{"compound": "B1 CaO", "method": "r²SCAN+rVV10", "ΔE_f [eV per atom]": -3.3, "measured": "formation enthalpy -635 kJ/mol (298 K, Kubaschewski thermochemical tables)"}
{"compound": "tetradymite-type Sb2Te2Se", "space_group": "R-3m", "method": "r²SCAN, corrected for spin-orbit coupling", "ΔE_f [eV per atom]": -0.2}